Calculated properties

crystal & symmetry & theory & remark & result & observed \\
\hline
YCo2B2 & I4/mmm, #139 & r²SCAN & - & ρ_calc 6.45 g/cm³; E_hull (compound itself excluded from the hull) -48 meV/atom; crystal binding energy relative to isolated atoms 5.72 eV/atom; D(EF) 0.30 per eV per atom & - \\
C15 LaMg2 & Fd-3m & PBE & - & incompressibility 36 GPa & - \\
CrPS4 & C2/m & r²SCAN+rVV10 & - & ρ_calc 2.89 g/cm³; E_hull (compound itself excluded from the hull) -61 meV/atom; crystal binding energy relative to isolated atoms 3.89 eV/atom & CrPS4 (C2): density = 2.88 g/cm³ (directly measured density) \\
CaFeO3 & Pnma, #62 & r²SCAN+U & - & enthalpy of formation -2.23 eV/atom & - \\
CoInF6 & P-1, #2 & r²SCAN+U & - & ρ_calc 4.57 g/cm³; E_hull (compound itself excluded from the hull) 9 meV/atom & - \\
TaWC2 & R-3m & r²SCAN+rVV10 & - & ρ_calc 15.13 g/cm³; E_hull (compound itself excluded from the hull) 230 meV/atom; crystal binding energy relative to isolated atoms 8.27 eV/atom; D(EF) 0.37 per eV per atom & - \\
Ba7Mn2O9 & P-1, #2 & r²SCAN+U & - & enthalpy of formation -2.54 eV/atom & - \\
GdAlO3 & Imma, #74 & PBE & - & V/N 10.6 Å³ per atom & GdAlO3 (Pnma): volume = 10.38 Å³/atom (295 K, diffraction) \\
Au7Cd & P-6m2 & r²SCAN & - & net magnetic moment μ 0.00 μ_B/atom & - \\
MnI2 & R-3m, #166 & r²SCAN+rVV10 & - & ρ_calc 5.11 g/cm³; E_hull (compound itself excluded from the hull) -312 meV/atom; crystal binding energy relative to isolated atoms 2.93 eV/atom & MnI2 (CdI2 type, P-3m1): density = 5.01 g/cm³ (from X-ray lattice parameters, X-ray diffraction); MnI2 (P-3m1): cohesive energy = 2.64 eV per atom (heats of formation) \\
Li5TmMg2Ir2 & R-3m, #166 & PBE & 4f moments left out & net magnetic moment μ 0.00 μ_B/atom & - \\
MgP2O6 & I-42m, #121 & r²SCAN & - & computed Eg^dir 6.52 eV & - \\